Simulation summary

Ni₅Pr in P6/mmm, +1.6% biaxial strain in the (0001) plane
functional: PBEsol+SOC
remark: doubtful
max. atomic spin moment m_s: 1.657 Bohr magnetons

Y₄Sb₃Bi in Cmmm
functional: r2SCAN
N(E) within ~0.4 eV of E_F: 0.111 states/eV per atom
ΔE relative to the I4/mmm configuration: -0.734 meV per atom

CrO in P4₂/mmc, -2.4% biaxial strain in the (001) plane
functional: PBEsol
max. atomic spin moment m_s: 2.939 Bohr magnetons
magnetocrystalline anisotropy energy E_MCA (positive favors an easy axis): -0.087 meV per atom
magnetocrystalline anisotropy energy density (positive for an easy axis): -1.330 MJ/m³
m_L (most magnetic element): -0.014 Bohr magnetons
strain energy per atom: 4.587 meV per atom
average in-plane stress (tensile positive): -2.651 GPa

GeBi₄STe₆ in P3̄m1
functional: LDA
theoretical direct band gap: 0.389 eV

Ag₂Ca in Imma, -2% biaxial strain in the (001) plane
functional: r2SCAN
unit-cell edge length a: 4.588 Å
unit-cell edge length b: 7.147 Å
cell length c: 8.306 Å
calculated density: 6.238 g/cm^3
average nearest-neighbor distance ⟨d_NN⟩: 2.895 Å
minimum first-shell coordination distance d_min of Ca: 3.210 Å
measured: Ag2Ca (Imma): a = 4.68, b = 7.26, c = 8.14 Å (diffraction, on the paper's own axes)

Hf3Cu in P4/mmm
functional: HSE06
lowest optical-branch frequency at the BZ center (negative for an imaginary mode): 80.69 cm-1

AuPt₃As₈ in R3̄
functional: PBEsol
ΔH_f: -0.40 eV/atom

Zn₅Cu₄Mn in P4/mmm
functional: PBEsol+SOC
theoretical bandgap energy: 0.00 eV

Cu₃AsSe₄ in P4̄3m, -3% uniaxial strain along [001], other dimensions held
functional: PBEsol
N(E) within ~0.2 eV of E_F: 0.380 states/eV per atom
strain energy per atom: 5.636 meV per atom
σ (uniaxial, tension positive): -2.847 GPa

Al₂AuNi₃ in P6/mmm
functional: PET-OMat-S (machine-learned potential)
V/N: 14.8 Å³ per atom

In₄Mn₂Sc in I4/mmm
functional: HSE06
V/N: 21.8 Å³ per atom

SnGeSe2 in C2/m
functional: AM05
theoretical bandgap energy: 0.00 eV

chalcopyrite AlCuS₂, -1% biaxial strain in the (110) plane
functional: PBEsol+D3(BJ)
theoretical bandgap energy: 1.73 eV
measured: unstrained AlCuS2 (I-42d): band gap = 3.49 eV (300 K, optical)

Mg5NiIn in P4/mmm, -0.75% biaxial strain in the (001) plane
functional: PET-OMat-S (machine-learned potential)
V/N: 20.6 Å³ per atom

CoCuP₂O₇ in C2, at 16 GPa
functional: LDA
theoretical bandgap energy: 0.00 eV

Al₇Sb₅As₂ in R3m, +2% biaxial strain in the (0001) plane
functional: TASK
hole effective mass m_h* harmonically averaged over directions: 0.295 m_e

Sc₄CSeS₂ in Imma, Imma order with 46% unlike pairs
functional: PET-OMAD-S (machine-learned potential)
ΔE relative to the Cmmm configuration: 57.92 meV per atom

GaCu₆Sb in Pmm2, at 15 GPa
functional: PBEsol
N(E) within ~0.2 eV of E_F: 0.250 states/eV per atom

ZnHg₂Pb₂Te₅ in I4̄m2
functional: AM05
ΔH_f: -0.17 eV/atom

WSbBi in C2/m
functional: r2SCAN+rVV10
ΔH_f: 0.25 eV/atom

PtNiAg2Al6 in Amm2
functional: r2SCAN
V/N: 15.0 Å³ per atom

Cu₂GeTe₃ in Imm2
functional: r2SCAN
unit-cell edge length a: 4.288 Å
unit-cell edge length b: 12.65 Å
cell length c: 5.932 Å
calculated density: 6.014 g/cm^3
average nearest-neighbor distance ⟨d_NN⟩: 2.566 Å
minimum first-shell coordination distance d_min of Ge: 2.615 Å
measured: a = 4.212 Å (X-ray powder diffraction, on the paper's own axes); Cu2GeTe3 (phase not stated): density = 5.92 g/cm³

Hg₃Pt₃La₂ in Amm2, -1.6% biaxial strain in the (001) plane
functional: PET-OMAD-S (machine-learned potential)
strain energy per atom: 4.401 meV per atom
average in-plane stress (tensile positive): -1.962 GPa

C₄F₁₂O₅Sb₂ in C2/c, at 4 GPa
functional: vdW-DF3-opt1
theoretical direct band gap: 3.781 eV

C22H12S2 in P21, +4.5% shear strain between [010] and [100]
functional: rVV10
remark: doubtful: the cells may differ in a second way, such as a distortion that only some of them made, so their differences needn't come from the stated change
electron effective mass: 1.57 m_e

MgZnHg2Te4 in I-42m
functional: LDA
V/N: 31.5 Å³ per atom

Al₄Co₃Pt in P4/mmm
functional: rSCAN
theoretical bandgap energy: 0.00 eV

Ir₆MnTa in P4/mmm
functional: mBEEF
net magnetization: 0.39 Bohr magnetons per atom

RhTlS₂ in R3m
functional: r2SCAN+rVV10
remark: doubtful: it includes the strain energy of another functional's geometry
ΔH_f: -0.59 eV/atom

Cd₃PbS₂Se₂ in R3m
functional: PET-OMat-S (machine-learned potential)
remark: without LO-TO splitting
ω_max(Γ): 247 cm-1

C₇H₉NO₂S in P1, at 3 GPa
functional: HSE06+D3
V/N: 8.3 Å³ per atom
measured: C7H9NO2S (P1) at ambient pressure: volume = 10.14 Å³/atom (295 K, diffraction)

ZnMg₇ in P6̄m2
functional: LDA
remark: doubtful
N(E) within ~0.2 eV of E_F: 0.296 states/eV per atom